Computed values

* Ga$_{5}$InP$_{3}$As$_{3}$ (space group P3m1, no. 156), cell parameters taken from InGa$_{5}$P$_{3}$Sb$_{3}$: HSE06 theoretical VBM–CBM gap 0.3 eV
* MgCd2S3 (space group Immm), +4.5% shear strain between [010] and [001]: DD-r2SCANH theoretical VBM–CBM gap 1.9 eV
* ordered CdI$_{0.5}$Cl$_{1.5}$ (space group Cm, no. 8): rVV10 theoretical VBM–CBM gap 1.9 eV
* CuGePSe (space group R3m): PBEsol theoretical VBM–CBM gap 0.0 eV
* Sn2Te3 (space group R-3m): HSE06 theoretical VBM–CBM gap 0.0 eV
* HgK$_{2}$BrCl$_{3}$ (space group Cm, no. 8): PBEsol theoretical VBM–CBM gap 2.2 eV
* La$_{2}$MgSiO$_{6}$ (space group C2/m, no. 12): PBEsol theoretical VBM–CBM gap 3.7 eV
* GaAcBaO$_{4}$ (space group I4mm, no. 107): HSE06 theoretical VBM–CBM gap 4.5 eV
* indium monoantimonide (InSb) (space group R$\bar{3}$m, no. 166): HSE06 theoretical VBM–CBM gap 0.0 eV [measured: InSb (F-43m): band gap 0.16 eV]
* BiTl$_{2}$YS$_{4}$ (space group P2/m, no. 10): HSE06 theoretical VBM–CBM gap 1.4 eV
* Sr4BrCl7 (space group Pm): TM theoretical VBM–CBM gap 5.2 eV
* NaN3 (space group C2/m): evGW0@r2SCAN theoretical VBM–CBM gap 7.9 eV
* LiCsGeF$_{6}$ (space group P312, no. 149), -3% (0001) biaxial strain: optB88-vdW theoretical VBM–CBM gap 5.7 eV
* Sn$_{4}$Si$_{3}$GeSe$_{12}$ (space group P1, no. 1): GW (G0W0 from r2SCAN) theoretical VBM–CBM gap 2.0 eV
* Ni$_{2}$LaP$_{2}$ (space group I4/mmm, no. 139): HSEsol+SOC theoretical VBM–CBM gap 0.0 eV [measured: band gap 0 eV (a metal, no gap)]
* ordered ScTe$_{0.5}$S$_{0.5}$ (space group P6$_{3}$/mmc, no. 194), -1.2% (0001) biaxial strain: HSE06 theoretical VBM–CBM gap 0.0 eV
* CaYPt2 (space group Fm-3m): LDA theoretical VBM–CBM gap 0.0 eV
* GaScZnSe$_{3}$Te (space group P1, no. 1), cell parameters taken from ZnAlGaSe$_{3}$Te: r2SCAN theoretical VBM–CBM gap 1.7 eV
* Zn$_{3}$Hg$_{2}$CdS$_{6}$ (space group P3m1, no. 156): HSE06 theoretical VBM–CBM gap 1.3 eV
* Mg3Hf4Zr2 (space group P-1), at 4 GPa: AM05 theoretical VBM–CBM gap 0.0 eV
* Ca$_{2}$K$_{2}$I$_{5}$Br (space group Amm2, no. 38): mBEEF theoretical VBM–CBM gap 4.4 eV
* BiHgLiF$_{6}$ (space group P3, no. 143): HSE06 theoretical VBM–CBM gap 4.7 eV
* NbRh (space group Pm-3m), on the lattice of MnRh: HSE06 theoretical VBM–CBM gap 0.0 eV [measured: unstrained NbRh (phase not stated): band gap 0 eV (a metal, no gap)]
* AlGa$_{3}$La (space group I4mm, no. 107): HSE06 theoretical VBM–CBM gap 0.0 eV
* spinel Ge$_{2}$SiN$_{4}$, +2% (111) biaxial strain: DD-RSH-CAM theoretical VBM–CBM gap 3.3 eV
* HgSrKSb (space group F$\bar{4}$3m, no. 216): HSE06 theoretical VBM–CBM gap 1.4 eV
* copper(I) tetracyanoborate (CuBC$_{4}$N$_{4}$) (space group P$\bar{4}$3m, no. 215), -2.4% (001) biaxial strain: GW (G0W0 from r2SCAN) theoretical VBM–CBM gap 5.1 eV
* Zn$_{2}$Rh$_{3}$Sb (space group P$\bar{3}$m1, no. 164), +2% uniaxial strain parallel to [11$\bar{2}$0]: HSE06 theoretical VBM–CBM gap 0.0 eV
* SiO2 (space group Cc): HSE06 theoretical VBM–CBM gap 7.5 eV [measured: SiO2 (phase not stated): band gap 9.0 eV (indirect)]
* GaMoZrHf (space group P4mm, no. 99): HISS theoretical VBM–CBM gap 0.0 eV
* h-MgO (space group P63/mmc), -1.5% biaxial strain in the (11-20) plane: TPSSh theoretical VBM–CBM gap 4.4 eV [measured: unstrained MgO (magnesia, Fm-3m): band gap 7.8 eV]
* hafnium dioxide (HfO$_{2}$) (space group Pmn2$_{1}$, no. 31), shear strain of +1.12% between the [100] and [010] directions: HSE06 theoretical VBM–CBM gap 5.5 eV [measured: unstrained HfO2 (amorphous): band gap 5.7 eV (electron energy loss spectroscopy)]